DFT results

crystal  space group  system  functional  result  expt.
FeB-type HfSi  Pnma  (001) surface, 10.4 Å film  r2SCAN  computed Eg 0.0 eV  -
Zr2CrZn  P4/mmm  (110) surface, 4.6 Å film  PBEsol+DMFT  largest local d moment surviving at long times in the paramagnet 2.295 Bohr magnetons; largest equal-time local magnetic moment of any d shell 3.022 Bohr magnetons  -
CaAg2In5  Immm  Li substituting for Ag, 1 in 6  PBEsol  density of states within about 0.4 eV of the Fermi energy 0.321 states/eV per atom  -
In5Ag2Sr  Immm  (010)-oriented surface, 12.2 Å slab  PBEsol  surface energy σ 0.7 J/m²  -
ordered Ga0.25Al0.75N  I-42m  neutral Al_Ga center, supercell size: 40 atoms  DD-r2SCANH  computed widest gap in the density of states around EF 5.492 eV; computed energy of the lowest unoccupied state relative to the highest occupied state 5.492 eV  Ga0.25Al0.75N (alloy, wurtzite, P63mc): band gap 5.25 eV (film, 300 K, deep-UV photoluminescence)
LiYPo2  R-3m  -  r2SCAN  cell parameter a 4.450 Å; lattice constant c 21.82 Å  -
AlMn2Mo  -  slab cut parallel to the (110) plane, with a thickness of about 8 Å  LDA  magnetic moment per atom 0.5 Bohr magnetons per atom  -
monoclinic TaLaO4  -  C_O center (site 3 of 4), x_C = 3.12%  HSE06  computed widest gap in the density of states around EF 2.493 eV; computed energy of the lowest unoccupied state relative to the highest occupied state 2.493 eV; total spin moment ms of the cell 2 Bohr magnetons; maximum site-projected spin moment 1.084 Bohr magnetons  -